Computed values

| crystal | space group | system | functional | remark | result | observed |
|---|---|---|---|---|---|---|
| SnGa4Se8 | R3m, #160 | - | GGA-PBEsol | - | E_form -0.44 eV per atom | - |
| AlV2TiC2 | P63/mmc, #194 | - | DFT-LDA | - | D(E) averaged from about 0.4 eV below to about 0.4 eV above EF 0.431 states/eV per atom | - |
| CdZnSbN3 | Cm, #8 | - | r²SCAN | - | median energy of optical transitions 4.486 eV | - |
| C4Br2F6Te | C2/c, #15 | - | CAM-B3LYP+SOC | - | calculated bandgap energy 6.42 eV | - |
| Cu2FeAlO4 | P-3m1 | - | PBEsol+SOC | - | net spin moment 0.13 μB per atom | - |
| UCu2P2O10 | C2/m | - | PBEsol+SOC | - | largest single-site spin moment (m_max) 0.600 Bohr magnetons; maximum absolute m_orb over all atomic sites 0.050 Bohr magnetons | - |
| Mn2Ge | P63/mmc, #194 | ferromagnetic | GGA-PBEsol | - | a-axis lattice constant 4.110 Å; cell length c 4.976 Å; mass density 8.328 g/cm3; average nearest-neighbor distance ⟨dNN⟩ 2.411 Å | - |
| LaY2O4 | Cmcm | +0.75% biaxial strain in the (001) plane | r²SCAN | - | E_strain 1.399 meV atom⁻¹; average in-plane stress (tensile positive) 2.043 GPa | - |
| C3H5P3O8 | Cmc21, #36 | - | r²SCAN+D3(BJ) | - | electron effective mass 2.00 mₑ | - |
| Y6AsP4Bi | C2/m, #12 | [001] axis strained uniaxially by +0.8% | DFT-LDA | - | D(E) averaged from about 0.4 eV below to about 0.4 eV above EF 0.158 states/eV per atom | - |
| YMnNi4 | F-43m | - | DFT-LDA | - | D(E) averaged from about 0.2 eV below to about 0.2 eV above EF 0.865 states/eV per atom; spin polarization around the Fermi energy -45.63 %; largest single-site spin moment (m_max) 3.648 Bohr magnetons | - |
| C6H6BrN | P21/m | at 6 GPa | HSE06+D3(BJ) | - | electron effective mass 2.29 mₑ | - |
| CdFe3 | Pm-3n, #223 | - | r²SCAN | - | cell volume per atom 14.1 A^3/atom | - |
| C14H12O8S4 | P-1, #2 | [100] axis strained uniaxially by +1.2% | r²SCAN+D3(BJ) | - | cell volume per atom 11.1 A^3/atom | unstrained C14H12O8S4 (P-1): volume = 11.43 Å³/atom (100 K, diffraction) |
| CuWBa2O6 | I4/mmm, #139 | - | DFT-LDA | doubtful: it includes the strain energy of another functional's geometry | E_form -2.78 eV per atom | - |
| AuMgRbTe2 | I-4m2, #119 | - | TM | doubtful | directional harmonic mean hole mass ⟨1/mh*⟩⁻¹ 0.789 mₑ | - |